DFT results

CoSb2O4 [P4_2/mbc, No. 135]
functional: r²SCAN+U
largest atomic moment: 2.61 μB
magnetisation: 0.00 T
lead of parallel spins over the best other order: -5 meV per magnetic atom
expt.: ordered moment = 3.73 μB (for Co, neutron powder diffraction)

FeF2·2H2O [C2/m]
functional: r²SCAN+rVV10
largest atomic moment: 3.44 μB
magnetisation: 0.00 T
lead of parallel spins over the best other order: -2 meV per magnetic atom

manganese dioxide [R-3m, No. 166]
functional: PBE
largest atomic moment: 2.45 μB
magnetisation: 0.00 T
lead of parallel spins over the best other order: -13 meV per magnetic atom
expt.: MnO2 (rutile, P42/mnm): ordered moment = 2.34 μB (for Mn, neutron scattering)

CrAu3 [Pm-3m]
functional: PBE
largest atomic moment: 3.79 μB
magnetisation: 0.75 T
size of the spin polarisation at Fermi level: 7 %
lead of parallel spins over the best other order: 37 meV per magnetic atom

Cs2CoAuF6 [I4/mmm, No. 139]
functional: r²SCAN+U
remark: the magnetic order is undecided
largest atomic moment: 2.51 μB
magnetisation: 0.00 T
lead of parallel spins over the best other order: 0.0 meV per magnetic atom

Y2CoCH2 [Immm, No. 71]
functional: r²SCAN
largest atomic moment: 0.92 μB
magnetisation: 0.00 T
size of the spin polarisation at Fermi level: 0.0 %
lead of parallel spins over the best other order: -37 meV per magnetic atom

Hf6FeAl2 [P-62m, No. 189]
functional: r²SCAN
largest atomic moment: 1.26 μB
magnetisation: 0.00 T
size of the spin polarisation at Fermi level: 0.0 %
lead of parallel spins over the best other order: -20 meV per magnetic atom

Ag2NiF6 [P2_1/c, No. 14]
functional: r²SCAN
largest atomic moment: 1.39 μB
magnetisation: 0.00 T
size of the spin polarisation at Fermi level: 100 %

CaNpF6 [P-6m2]
functional: r²SCAN
remark: the magnetic order is undecided
largest atomic moment: 2.54 μB
magnetisation: 0.35 T
lead of parallel spins over the best other order: 0.0 meV per magnetic atom

UPtAs [P3m1, No. 156]
functional: r²SCAN
largest atomic moment: 2.45 μB
magnetisation: 0.51 T
size of the spin polarisation at Fermi level: 60 %
lead of parallel spins over the best other order: 5 meV per magnetic atom

lanthanum cobalt manganite [P2_1/c, No. 14]
functional: r²SCAN
largest atomic moment: 2.66 μB
magnetisation: 0.60 T
lead of parallel spins over the best other order: 8 meV per magnetic atom
expt.: saturation moment per atom = 0.568 μB (powder, 5 K, vibrating-sample magnetometry at 5 T)

ScRh2Sn [Fm-3m]
functional: r²SCAN
largest atomic moment: 0.35 μB
magnetisation: 0.13 T
size of the spin polarisation at Fermi level: 21 %
lead of parallel spins over the best other order: 12 meV per magnetic atom

chromium(II,III) oxide [Immm, No. 71]
functional: r²SCAN+U
largest atomic moment: 2.71 μB
magnetisation: 0.00 T
size of the spin polarisation at Fermi level: 0.0 %
lead of parallel spins over the best other order: -88 meV per magnetic atom

LuNi4Cu [P-6m2, No. 187]
functional: PBE
largest atomic moment: 0.17 μB
magnetisation: 0.09 T
size of the spin polarisation at Fermi level: 33 %
lead of parallel spins over the best other order: 0.0 meV per magnetic atom

La2Re2O7 [Fd-3m, No. 227]
functional: r²SCAN
largest atomic moment: 1.42 μB
magnetisation: 0.00 T
lead of parallel spins over the best other order: -111 meV per magnetic atom

RbCr2F6 [P21/c]
functional: r²SCAN+U
remark: the magnetic order is undecided
largest atomic moment: 3.10 μB
magnetisation: 0.62 T
lead of parallel spins over the best other order: 1 meV per magnetic atom

Eu5SiO4Cl6 [C2/c, No. 15]
functional: r²SCAN
largest atomic moment: 6.76 μB
magnetisation: 1.22 T
lead of parallel spins over the best other order: 2 meV per magnetic atom

Sr2FeTiO6 [R-3m]
functional: r²SCAN
largest atomic moment: 3.84 μB
magnetisation: 0.40 T
lead of parallel spins over the best other order: 10 meV per magnetic atom

BeMn2O4 [I4_1/amd, No. 141]
functional: r²SCAN+U
largest atomic moment: 3.29 μB
magnetisation: 0.00 T
lead of parallel spins over the best other order: -76 meV per magnetic atom

CeNiF6 [R-3, No. 148]
functional: r²SCAN+U
remark: the magnetic order is undecided
largest atomic moment: 1.75 μB
magnetisation: 0.19 T
lead of parallel spins over the best other order: 0.0 meV per magnetic atom

CrTiO2(OH)3 [Cm, No. 8]
functional: r²SCAN+rVV10
largest atomic moment: 2.34 μB
magnetisation: 0.00 T
lead of parallel spins over the best other order: -17 meV per magnetic atom

PmNiO3 [P2_1/m, No. 11]
functional: r²SCAN+U
remark: 4f moments left out
largest atomic moment: 1.06 μB
magnetisation: 0.00 T
lead of parallel spins over the best other order: -7 meV per magnetic atom

CrIrO4 [P-42_1m, No. 113]
functional: PBE
largest atomic moment: 1.75 μB
magnetisation: 0.00 T
size of the spin polarisation at Fermi level: 0.0 %
lead of parallel spins over the best other order: -20 meV per magnetic atom

MnFeIr4 [Pmmm, No. 47]
functional: r²SCAN
largest atomic moment: 3.42 μB
magnetisation: 0.00 T
size of the spin polarisation at Fermi level: 0.0 %
lead of parallel spins over the best other order: -71.1 meV per magnetic atom

MgVO2 [R-3m, No. 166]
functional: r²SCAN+U
largest atomic moment: 2.18 μB
magnetisation: 0.00 T
lead of parallel spins over the best other order: -256 meV per magnetic atom

tetragonal Mn2PtGa [I-4m2]
functional: r²SCAN
largest atomic moment: 3.87 μB
magnetisation: 0.02 T
size of the spin polarisation at Fermi level: 4 %
lead of parallel spins over the best other order: -173 meV per magnetic atom

LiFeRh2 [Fm-3m, No. 225]
functional: PBE
largest atomic moment: 3.06 μB
magnetisation: 0.00 T
size of the spin polarisation at Fermi level: 0.0 %
lead of parallel spins over the best other order: -64 meV per magnetic atom

SrMn2N2 [P-3m1, No. 164]
functional: r²SCAN+rVV10
largest atomic moment: 3.42 μB
magnetisation: 0.00 T
lead of parallel spins over the best other order: -629 meV per magnetic atom

Ti7F27 [C2, No. 5]
functional: r²SCANh
largest atomic moment: 0.71 μB
magnetisation: 0.02 T

USbAs [P4/nmm]
functional: PBE
largest atomic moment: 1.78 μB
magnetisation: 0.00 T
size of the spin polarisation at Fermi level: 0.0 %
lead of parallel spins over the best other order: -5 meV per magnetic atom

Mn3O5 [P2/c, No. 13]
functional: r²SCAN+U
largest atomic moment: 3.41 μB
magnetisation: 1.58 T
lead of parallel spins over the best other order: 12.7 meV per magnetic atom

Cs2NiO3 [Cmme, No. 67]
functional: r²SCAN+rVV10
largest atomic moment: 1.78 μB
magnetisation: 0.00 T
lead of parallel spins over the best other order: -338 meV per magnetic atom